First-principles data

crystal & symmetry & case & measured & method & remark & magnetic moment [μB/atom] \\
\hline
tetragonal GaCo₄Pt₄ & I4/mmm & - & - & r²SCAN & - & 0.96 \\
tetragonal Co₅NbTi₄ & P4/mmm & P = 4 GPa & - & GGA-PBEsol & doubtful & 0.17 \\
monoclinic Au₆MnTa & C2/m & - & - & HSEsol & - & 0.59 \\
ilmenite nickel titanate & R-3 & P = 8 GPa & NiTiO3 (R-3) at ambient pressure: saturation moment per atom 0.446 μB (in a saturating field, 1.5 K, pulsed-field magnetisation) & HLE17 & - & 0.40 \\
monoclinic Cu₅NiCo & Cm & - & - & GGA-PBEsol & - & 0.20 \\
Sr3RuFe2Se9 & P-3m1 & - & - & r²SCAN & - & 0.76 \\
monoclinic NiCo₂Ru & Cm & biaxial ε_∥ = +4.5%, (010) plane & - & OFR2 & - & 1.09 \\
MnInF6 & R-3m & - & - & optPBE-vdW & - & 0.29 \\
VCo & P4/nmm & - & - & DFT-LDA & - & 0.36 \\
FeCoGa & I4mm & - & - & AM05 & - & 1.13 \\
MgMn2Hg2Te5 & Cm & spins ferromagnetic & - & HSE & - & 1.00 \\
tetragonal Fe₃Nb₂ & I4/mmm & - & - & r²SCAN & - & 1.00 \\
trigonal NiFeSe & P-3m1 & - & - & SOGGA & - & 1.00 \\
trigonal Sm₂O₂Se & P-3m1 & - & - & GGA-PBEsol & - & 2.00 \\
tetragonal InPd₄Mn₃ & I4/mmm & - & - & GGA-PBEsol & not the ground state & 1.62 \\
Fe4Ge & I4/m & spins 120° spiral & - & GGA-PBEsol & - & 0.00 \\
cubic Laves phase Ru₂Pu & - & - & - & optB86b-vdW & - & 1.35 \\
tetragonal Ni₃BaSi & P4/nmm & lattice parameters set to BaAu₃Si values & - & PBEsol+SOC & - & 0.11 \\
cubic perovskite NiAgF₃ & - & - & - & GGA-PBEsol & - & 0.00 \\
orthorhombic Ni₁₄PtFe & Amm2 & biaxial ε_∥ = -2.25%, (100) plane & - & HSE & - & 0.93 \\
tetragonal Ni₂UB₂C & I4/mmm & +2.25% strain along the [110] axis, no transverse cell relaxation & - & r²SCAN & - & 0.00 \\
orthorhombic CoCu & Pmma & - & - & HSE & - & 1.07 \\
ZrVPt2Se8 & P2/m & - & - & rVV10 & - & 0.10 \\
cubic Cu₂ErMg & Fm-3m & - & - & GGA-PBEsol & not the ground state & 0.65 \\